With r2SCAN, we obtain for Sr$_2$TaO$_2$S$_2$ (Imm2, #44) (remark: doubtful: it includes the strain energy of another functional's geometry) an E$_{form}$ of -2.39 eV atom⁻¹.
With r2SCAN, we obtain for IrCu$_3$ (Cmmm, #65) (at a pressure of 4 GPa) a calculated E$_{gap}$ of 0.00 eV.
With SCAN, we obtain for lanthanum scandate (R$\bar{3}$c, #167) (at a pressure of 4 GPa) an average volume per atom of 13.0 Å³/atom. As measured, LaScO3 (Pnma) at ambient pressure has a volume of 13.31 Å³/atom (diffraction).
Calculations on CoPtNi$_4$Cu$_2$ (P3m1, #156) (at a pressure of 5 GPa) with PBE yield a near-Fermi-level density of states (DOS, window half-width ≈ 0.4 eV) of 1.165 states/eV per atom, a spin polarization near E$_F$ of -63.03 % and a largest local magnetic moment (spin contribution) of 1.707 Bohr magnetons.
With PET-OMAD-S (machine-learned potential), we obtain for Pt2Mo-type VNi$_2$ (+4.5% uniaxial deformation along [100]) an average volume per atom of 11.1 Å³/atom. Measurements on unstrained VNi2 (Immm) find a volume of 11.57 Å³/atom (diffraction).
With LDA, we obtain for MgZn5O6 (P31m) (+1% biaxial strain in the (10-10) plane) an average volume per atom of 11.4 Å³/atom.
With PET-MAD-S 1.6 (machine-learned potential), we obtain for ordered Sc$_{0.5}$In$_{0.25}$Al$_{0.25}$N (I$\bar{4}$m2, #119) ((100) in-plane biaxial strain of +1.6%, no out-of-plane cell relaxation) a strain-induced change in total energy of 8.526 meV per atom and an average in-plane normal stress (+ tensile, − compressive) of 7.448 GPa.
With PBEsol, we obtain for Pt2NiAg2Cu7 (Pmmm) (at 12 GPa) an average volume per atom of 12.1 Å³/atom.
With PBEsol, we obtain for ordered Cd$_{0.5}$Zn$_{0.5}$Te (R3m, #160) an average volume per atom of 30.8 Å³/atom.
Calculations on ordered Cd$_{0.5}$Hg$_{0.5}$S$_{0.5}$Se$_{0.5}$ (P3m1, #156) with PBEsol (remark: without LO-TO splitting) yield a highest optical phonon frequency at Γ of 250 cm^-1.
Calculations on ordered In$_{0.5}$Ga$_{0.5}$Se$_{0.5}$Te$_{0.5}$ (Fmmm, #69) with PBEsol yield a density of 6.130 g/cm3 and an avg. NN distance r$_{NN}$ of 2.707 Å.
Calculations on CuFeP2O7 (C2) with PBEsol yield a density of 4.098 g/cm3, an avg. NN distance r$_{NN}$ of 1.621 Å, a unit-cell edge length a of 6.579 Å, a lattice parameter b of 8.209 Å, a c of 4.544 Å and an angle β between the conventional lattice vectors a and c of 104.3 °.